Computed values

## B1 Nb1 Ru1(001) surface in Pmma, orthorhombic
DFT (r2SCAN) results
surface energy: 3.13 J/m²

## Al12 W1(111) surface in Im$\bar{3}$, cubic
DFT (r2SCAN) results
work function: 4.36 eV

## Y2NiSi2 in C2/m
DFT (r2SCAN) results
energy of formation: -0.86 eV per atom

## beta-trilithium phosphate in Pmn2$_{1}$, orthorhombic
DFT (r2SCAN) results
volume: 9.6 Å³ per atom
expt.: volume = 9.72 Å³/atom (diffraction)

## Al3 Os1 U2 in P6$_{3}$/mmc, hexagonal
DFT (r2SCAN) results
net moment: 0.95 μB per atom

## Ni3Ge with 4% Zn for Ge
VASP (PBEsol), unrelaxed results
antiphase boundary energy on the cross-slip plane: 479 mJ/m²
change of the lattice constant by the solute: -0.0480 %

## Al1 As1 Ga1 P1 in P3m1, trigonal
r²SCAN+rVV10 results
volume: 21.4 Å³ per atom

## Ba3 Mg1 S3 Se2(11$\bar{2}$0) surface in P6$_{3}$/mcm, hexagonal
r²SCAN+rVV10 results
work function: 2.47 eV

## Ba1 Cu1 Si1(10$\bar{1}$1) surface in P6$_{3}$/mmc, hexagonal
DFT (PBE) results
surface energy: 0.70 J/m²

## Bi1 Sb1 Te3 in R3m, rhombohedral
r²SCAN+rVV10 results
volume: 34.0 Å³ per atom

## Pd1 Sc1 Sm1 in P$\bar{6}$2m, hexagonal
DFT (r2SCAN) results
energy of formation: -0.60 eV per atom

## Cu1 La1 Ni4(10$\bar{1}$0) surface in P$\bar{6}$m2, hexagonal
PET-MAD (on structures that it relaxed, not DFT) results
barrier to splitting gaseous N2 by a learned potential, which relaxed the structures: 0.33 eV
barrier to splitting adsorbed N2 by a learned potential, which relaxed the structures: 2.00 eV